Simulation summary

Within hybrid DFT (HSE06), InGa2AlSb2As2 (Cm) (-3% uniaxial strain along [001]) (remark: without LO-TO splitting) is found to have a highest zone-center phonon frequency of 353 cm-1. Ta4CoSi (No. 97) (uniaxially strained by -1.6% along [110]) was studied in DFT (r2SCAN) (remark: without LO-TO splitting), where its highest zone-center phonon frequency equals 446 cm-1. Nb10ReNi (I4/mmm) was studied in hybrid DFT (HSE06) (remark: without LO-TO splitting), where its highest zone-center phonon frequency equals 251 cm-1. Within rVV10, In2Ga2STe3 (P3m1) (remark: without LO-TO splitting) is found to have a highest zone-center phonon frequency of 263 cm-1. Sr3PtO4 (No. 139) (with the lattice vectors of Ba3PtO4) was studied in SOGGA11 (remark: without LO-TO splitting), where its highest zone-center phonon frequency equals 568 cm-1. Within DFT-PBEsol, Al2CTe (No. 122) (remark: without LO-TO splitting) is found to have a highest zone-center phonon frequency of 722 cm-1. Within DFT (r2SCAN), LaScCu2O2Te2 (No. 99) (remark: without LO-TO splitting) is found to have a highest zone-center phonon frequency of 451 cm-1. Within DFT (LDA), galena (PbS) (Fm-3m) (+2% biaxial strain in the (111) plane, other dimensions held) (remark: without LO-TO splitting) is found to have a highest zone-center phonon frequency of 59 cm-1. Experiment gives unstrained PbS (Fm-3m) a highest zone-centre phonon of 65.04 cm⁻¹ (300 K, zone-centre TO phonon). Within GFN1-xTB (tight binding), Ga4NPAs2 (No. 6) (remark: without LO-TO splitting) is found to have a highest zone-center phonon frequency of 374 cm-1. Within DFT (r2SCAN), BeZn5Se6 (No. 156) (remark: without LO-TO splitting) is found to have a highest zone-center phonon frequency of 518 cm-1. Within rVV10, TiMo3S2Se6 (No. 156) (-1.5% (0001) biaxial strain) (remark: without LO-TO splitting) is found to have a highest zone-center phonon frequency of 408 cm-1. Within DFT (r2SCAN), Al8P4As3Sb (No. 156) (remark: without LO-TO splitting) is found to have a highest zone-center phonon frequency of 466 cm-1. KRbLaYTe4 (No. 10) (+0.8% (001) biaxial strain) was studied in DFT-PBEsol (remark: without LO-TO splitting), where its highest zone-center phonon frequency equals 161 cm-1. ScGaN2 (No. 160) (with the lattice vectors of ScAlN2) was studied in DFT-PBEsol (remark: without LO-TO splitting), where its highest zone-center phonon frequency equals 719 cm-1. Within MACE-MPA-0 (machine-learned potential), InGa4P2As3 (R3m) (remark: without LO-TO splitting) is found to have a highest zone-center phonon frequency of 351 cm-1. Within PET-OMat-S (machine-learned potential), K3VO4 (Imm2) (remark: without LO-TO splitting) is found to have a highest zone-center phonon frequency of 821 cm-1. BaMgAg2V2O8 (No. 147) (uniaxially strained by +0.75% along [1-100]) was studied in HSE12s (remark: without LO-TO splitting), where its highest zone-center phonon frequency equals 938 cm-1. TiAl3-type VPd3 was studied in hybrid DFT (HSE06) (remark: without LO-TO splitting), where its highest zone-center phonon frequency equals 217 cm-1. Within PET-OMat-S (machine-learned potential), Zr4S7Te (No. 160) (remark: without LO-TO splitting) is found to have a highest zone-center phonon frequency of 315 cm-1. Pb2GeSn (No. 166) was studied in HISS (remark: without LO-TO splitting), where its highest zone-center phonon frequency equals 248 cm-1. Within DFT (r2SCAN), VPt5 (Cmmm) (remark: without LO-TO splitting) is found to have a highest zone-center phonon frequency of 220 cm-1. Within DFT-PBEsol, Ge6SiC (R3m) (remark: without LO-TO splitting) is found to have a highest zone-center phonon frequency of 728 cm-1. BaSrSn2S4 (No. 10) (with the lattice vectors of BaSrSn2Se4) was studied in DFT-PBEsol (remark: without LO-TO splitting), where its highest zone-center phonon frequency equals 214 cm-1. Within vdW-DF2, Mg2NiCu (Fm-3m) (remark: without LO-TO splitting) is found to have a highest zone-center phonon frequency of 283 cm-1.